Within r2SCAN+rVV10, monoclinic ZnMo₆Te₆ (space group C2) is found to have a density of states at the Fermi level of 0.062 per eV per atom.
Within r2SCAN+rVV10 shifted to the HSE06 gap, tetragonal Cs₂LiCuCl₆ (space group I4/mmm) is found to have a refractive index at 589 nm (E ⊥ c) of 0.88 and a refractive index for 589 nm light polarised parallel to the c-axis of 0.87.
Within r2SCAN, rhombohedral Zr₂Zn₁₅Al₂ (space group R3̄m) is found to have a formation enthalpy of -0.17 eV atom⁻¹.
Within r2SCAN, orthorhombic ZnIn₈Bi₂ (space group Immm) is found to have an ε_2^inter(0.5 eV) of 171, an ε_2^inter(0.75 eV) of 116, an ε_2^inter(1 eV) of 87, an ε_2^inter(1.25 eV) of 63, an ε_2^inter(1.5 eV) of 44 and an ε_2^inter(2 eV) of 22.
Within r2SCAN, hexagonal Gd₂OSeF₂ (space group P6₃/m) is found to have an occupation n_4p per Se atom of 4.7, a VBM-referenced center of mass of the occupied Se 4p partial DOS of -1.20 eV, an occupation n_2p per F atom of 5.5 and a VBM-referenced center of mass of the occupied F 2p partial DOS of -5.48 eV.
rhombohedral BaHf₄(PO₄)₆ (space group R3̄) was studied in r2SCAN with spin–orbit coupling, where its valence-band spin-splitting energy equals 0.00 meV, its linear-in-k valence-band spin-splitting parameter equals 0.00 eV Å, its SOC-induced conduction-band spin splitting equals 0.00 meV and its linear spin-splitting coefficient of the conduction band equals 0.00 eV Å.
Within r2SCAN+rVV10, monoclinic Ba₁₂Pt₂Bi₅ (space group C2/m) is found to have a total spin mag. moment incl. SO coupling of 0.97 μB per formula unit.
Ba3IrO6 (space group P4/mnc) was studied in r2SCAN, where its CBM effective mass equals 1.60 m0.
Within r2SCAN, orthorhombic KLuMo₂O₈ (space group Pbcn) is found to have an average volume per atom of 15.2 A^3/atom. Measurements on KLuMo2O8 (Pbcn) find a volume of 14.95 Å³/atom (100 K, diffraction).
Within r2SCAN, orthorhombic Ba₅GaIr₂O₁₁ (space group Pnma) is found to have a formation enthalpy of -2.24 eV atom⁻¹.
tetragonal ScZrRuRh (space group P4mm) was studied in r2SCAN, where its occupation n_4d per Rh atom equals 8.4 and its barycentre of the filled part of the Rh 4d band referenced to the Fermi energy equals -3.09 eV.
Within r2SCAN, tetragonal Zr₄NiRu (space group I422) is found to have a volume-normalized absorption cross section of a small nanosphere in water (400–700 nm) of 13 μm²/μm³ and a volume-normalized absorption cross section of a small nanosphere in water (700–1350 nm) of 4.2 μm²/μm³.
Within r2SCAN, Rb3PtH5 (space group P4/mbm) is found to have a single-crystal elastic constant C11 of 25.1 GPa, a single-crystal elastic constant C12 of 11.1 GPa, a single-crystal elastic constant C13 of 11.3 GPa, a single-crystal elastic constant C33 of 36.0 GPa, a single-crystal elastic constant C44 of 6.6 GPa and a single-crystal elastic constant C66 of 13.2 GPa.
monoclinic Pd₃ZnB (space group Cc) was studied in r2SCAN, where its d_NN(Pd–B) equals 2.07 Å and its d_NN(Pd–Zn) equals 2.53 Å.
monoclinic Sb₅O₇I (space group P2₁/c) was studied in r2SCAN+rVV10, where its average Bader charge of Sb equals 1.94 e, its average Bader charge of O equals -1.29 e and its average Bader charge of I equals -0.63 e.
Within r2SCAN, orthorhombic Sr₅Si₆ (space group Cmmm) is found to have a N_4d(E_F) of Sr in states/(eV·Sr atom) of 0.58 and a N_3p(E_F) of Si in states/(eV·Si atom) of 0.28.
Within r2SCAN+rVV10, monoclinic Na₃MnCr₂Te₆ (space group C2/m) is found to have an on-site magnetic moment m_Mn of 4.20 Bohr magnetons and an on-site magnetic moment m_Cr of 3.21 Bohr magnetons.
cubic ScWMn₄ (space group F4̄3m) was studied in r2SCAN, where its plasma frequency equals 1.82 eV, its rms band velocity at the Fermi level equals 1.42 ×10⁵ m/s and its ρλ equals 22.6 ×10⁻¹⁶ Ω m².
tetragonal CaAcMo₂O₈ (space group I4̄) was studied in r2SCAN+U, where its total spin mag. moment incl. SO coupling equals 1.00 μB per formula unit.
Within r2SCAN+U, trigonal RbInUBr₆ (space group P3̄1c) is found to have a magnetic moment per atom of 0.22 Bohr magnetons per atom.
Within r2SCAN, rhombohedral SrCa₂Cu₉ (space group R3̄m) is found to have a minimum Cu–Cu interatomic distance of 2.50 Å, a d_NN(Sr–Cu) of 3.02 Å and a d_NN(Ca–Cu) of 3.03 Å.
KNpB12 (space group Fm-3m) was studied in r2SCAN, where its ε_1 at 633 nm equals 9.7 and its imaginary dielectric function ε_2(633 nm) equals 3.6.
Within r2SCAN, tetragonal HoAu₂ (space group I4/mmm) is found to have a λ_dip (reflectance) of 450 nm and a R at the reflectance dip of 39 %.
hexagonal KEuP₃O₉ (space group P6̄c2) was studied in HSE06, where its calculated E_g (direct) equals 2.62 eV.